Computed values

crystal & symmetry & case & method & remark & highest Γ-point phonon frequency [cm^-1] & experimental value \\
\hline
HfSnSe$_2$Te$_2$ & C2/m & - & rVV10 & without LO-TO splitting & 180 & - \\
wurtzite InN & P6$_3$mc & applied [1-100]–[0001] shear of +4.5% & LDA & without LO-TO splitting & 578 & InN (F-43m): highest zone-centre phonon 457 cm⁻¹ (film, Raman scattering) \\
Al$_2$STe$_2$ & Imm2 & - & PBEsol & without LO-TO splitting & 461 & - \\
K$_2$WO$_4$ & Fd-3m & - & PET-MAD-S 1.6 (machine-learned potential) & without LO-TO splitting & 915 & K2WO4 (C2/m): highest zone-centre phonon 927 cm⁻¹ (powder, Raman spectroscopy) \\
BaPb$_2$ & P-3m1 & - & PBEsol & without LO-TO splitting & 106 & - \\
BaMgOS & P6$_3$mc & - & r²SCAN & without LO-TO splitting & 649 & - \\
CaMgLuWO6 & Cm & on the lattice of CaMgScWO6 & PBEsol & without LO-TO splitting & 824 & - \\
K$_2$BeGeTe$_4$ & I-4 & under biaxial strain of +3% in the (001) plane, other dimensions fixed & r²SCAN & without LO-TO splitting & 399 & - \\
Cu6SnWSe4S4 & Imm2 & +2.4% biaxial strain in the (010) plane, other dimensions held & HSE06 & without LO-TO splitting & 443 & - \\
MgLaZn$_2$Cd & I-4m2 & - & PBEsol & without LO-TO splitting & 230 & - \\
InCdVBr$_6$ & P312 & - & HSE06 & without LO-TO splitting & 203 & - \\
CoPtAl$_2$ & Pmc2$_1$ & - & PBEsol & without LO-TO splitting & 377 & - \\
Ba2Ag5SbSe5S & Cm & - & SevenNet-0 (machine-learned potential) & without LO-TO splitting & 208 & - \\
Pt9MgAl2 & P-3m1 & on the lattice of Pt9Al2Ga & PET-OMat-S (machine-learned potential) & without LO-TO splitting & 284 & - \\
Cu$_2$GaBTe$_4$ & I-4 & - & r²SCAN & without LO-TO splitting & 481 & - \\
ordered Sn$_{0.4}$Ge$_{0.6}$S$_{0.4}$Te$_{0.6}$ & Cm & uniaxial strain ∥ [100]: +1% & HSE06 & without LO-TO splitting & 256 & - \\
Rb$_2$Te$_5$ & C2/m & - & PET-OMAD-S (machine-learned potential) & without LO-TO splitting & 137 & - \\
Zr2VB4 & Immm & -2.4% biaxial strain in the (001) plane & PBEsol & without LO-TO splitting & 914 & - \\
InSiS$_3$ & P-31m & - & HSE06+D3 & without LO-TO splitting & 604 & - \\
HfAgGa & P-6m2 & cell parameters taken from HfPdGa & PBEsol & without LO-TO splitting & 243 & - \\
Nb$_4$Au & I4/m & - & PET-OMAD-S (machine-learned potential) & without LO-TO splitting & 203 & - \\
Hf$_2$IrPd & Fm-3m & cell parameters taken from Hf$_2$MnPd & HSE06 & without LO-TO splitting & 157 & - \\
Sc$_2$NiSb & Amm2 & cell parameters taken from Sc$_2$NiAs & HSE06 & without LO-TO splitting & 310 & - \\
FrLiS & Cmcm & - & PET-MAD-S 1.6+D3(BJ) (machine-learned potential) & without LO-TO splitting & 689 & - \\
SrPbSe$_2$ & R-3m & - & PBEsol & without LO-TO splitting & 146 & - \\
Ag$_4$S$_3$O$_3$ & P1 & - & r²SCAN & without LO-TO splitting & 521 & - \\
SnGeSi & P3m1 & +2% (0001) biaxial strain & HSE06 & without LO-TO splitting & 457 & - \\
Zr$_3$Ga & P6$_3$/mmc & - & r²SCAN & without LO-TO splitting & 230 & - \\
Ca$_2$AgSi & Fm-3m & - & HSE06 & without LO-TO splitting & 215 & - \\
CsK2AgO2 & I4/mmm & - & PET-OMat-S (machine-learned potential) & without LO-TO splitting & 490 & - \\
Ni$_2$Ga$_2$Sn & P-3m1 & - & CHGNet 0.3.0 (machine-learned potential) & without LO-TO splitting & 190 & - \\
LiH$_4$WNS$_4$ & I-4 & - & r²SCAN+D3(BJ) & without LO-TO splitting & 3378 & - \\